GW (G₀W₀@PBE) gives rhombohedral ordered KCl0.5Br0.5 [R-3m] a calculated band gap of 7.20 eV.

vdW-DF-C09 gives monoclinic CuGaI4 [P2/m] (pressure: 6 GPa) a calculated band gap of 0.00 eV.

DFT (PBE) gives AgP2 [P21/c] (+1.5% shear strain between [001] and [010]) a calculated band gap of 0.60 eV.

When MoTe2 (P63/mmc) is measured, the band gap is 1.0 eV (2H, bulk, indirect). HSE06@PBE gives 2H-MoTe2 a calculated band gap of 1.13 eV.

HSE06+D3(BJ) predicts that Bi2O2S [I4/mmm] (on the lattice of Bi2O2Se) has a calculated band gap of 1.48 eV.

In experiments on BaSe (Fm-3m) at ambient pressure, the band gap is 3.58 eV. r2SCAN+D3(BJ) predicts that hexagonal BaSe [P63/mmc] (at 0.5 GPa, starting from the wurtzite structure) has a calculated band gap of 2.60 eV.

PBE0@PBE predicts that CdZn2O3 [Imm2] has a calculated band gap of 2.39 eV.

r2SCAN meta-GGA predicts that trigonal AlBNP [P3m1] (with the lattice vectors of GaBNP) has a calculated band gap of 1.56 eV.

rev-vdW-DF2 predicts that Bi2FeAlO6 [Pmm2] (+2% biaxial strain in the (001) plane) (remark: not the ground state) has a calculated band gap of 0.42 eV.

revPBE predicts that trigonal ordered CdSe0.75Te0.25 [P3m1] (biaxial ε_∥ = +1.2%, (0001) plane) has a calculated band gap of 0.22 eV.

vdW-DF2 predicts that MgZnAl4O8 [F-43m] (+2.4% biaxial strain in the (001) plane) has a calculated band gap of 4.41 eV.

HSE06@PBE gives LiGeNbO5 [Pnma] (-1.5% uniaxial strain along [100]) a calculated band gap of 5.46 eV.

r2SCAN0 predicts that trigonal AlN3ScY [P3m1] ((0001) plane strained biaxially by +1.5%, remaining dimensions unchanged) has a calculated band gap of 2.40 eV.

HSE06@PBE predicts that Mg3ZnO4 [P-43m] (-1% biaxial strain in the (001) plane) has a calculated band gap of 4.32 eV.

PBEsol0 gives B20 CoSi [P213] (biaxial ε_∥ = -2%, (001) plane) a calculated band gap of 0.85 eV.

PBE+D3(BJ) gives TaMoS4 [P-6m2] (at 1.5 GPa) a calculated band gap of 0.00 eV.

r2SCAN meta-GGA predicts that trigonal ordered Mg2Ge0.5Si0.5O4 [P3m1] (with the lattice vectors of Mg4SnSiO8) has a calculated band gap of 4.36 eV.

DFT (PBEsol) gives 4H-Ge (biaxial ε_∥ = -2.4%, (0001) plane) a calculated band gap of 0.00 eV.

GW (G₀W₀@PBE) predicts that rhombohedral ordered AlP0.5As0.5 [R3m] has a calculated band gap of 2.05 eV.

As measured, Ga0.75Al0.25As (alloy, F-43m) has a band gap of 1.81 eV (film, 300 K, direct, reflectivity). SCAN predicts that monoclinic ordered Ga0.75Al0.25As [Pm] (+3% shear deformation between [001] and [100]) has a calculated band gap of 0.62 eV.

HSE06@PBE predicts that orthorhombic ordered In0.75Al0.25P0.75As0.25 [Aem2] has a calculated band gap of 1.64 eV.

PW91 gives trigonal MoNbTa [P3m1] a calculated band gap of 0.00 eV.

r2SCANh gives rhombohedral AsLi2O6Ta [R-3] a calculated band gap of 3.96 eV.

r2SCAN+D3(BJ) gives MgCdZn2S4 [P3m1] (+0.75% uniaxial strain along [11-20]) a calculated band gap of 2.07 eV.

AM05 predicts that monoclinic O5SbTa [Pm] (+3.6% strain along [010], no Poisson relaxation) has a calculated band gap of 0.59 eV.

DFT-LDA predicts that rhombohedral ordered Ga0.75Al0.25P [R3m] has a calculated band gap of 1.43 eV.

HSE06 hybrid DFT gives tetragonal HfO9Sr3Zr2 [P4/mmm] (with the lattice vectors of Sr3HfTi2O9) a calculated band gap of 5.14 eV.

DFT-LDA gives trigonal Hf2N6TaZr3 [P3m1] ((0001) plane strained biaxially by -4.5%, remaining dimensions unchanged) a calculated band gap of 0.00 eV.

In experiments on O3RuSr (Pnma) at ambient pressure, the band gap is 0 eV (a metal, no gap). r2SCAN+rVV10 gives orthorhombic O3RuSr [Imma] (pressure: 5 GPa) a calculated band gap of 0.00 eV.

As measured, HgTe (F-43m) has a band gap of 0.0 eV (300 K). HSEsol gives hexagonal HgTe [P63mc] a calculated band gap of 0.00 eV.

HSEsol predicts that monoclinic Al2GaN4Y [Pm] has a calculated band gap of 3.32 eV.

Measurements on unstrained AgO (P21/c) find a band gap of 1.0 eV (lower end of a quoted experimental range). mBJ predicts that AgO [P21/c] (+1.6% biaxial strain in the (001) plane) (remark: doubtful: the run may have ended in a false, metastable or unconverged electronic or spin state) has a calculated band gap of 0.32 eV.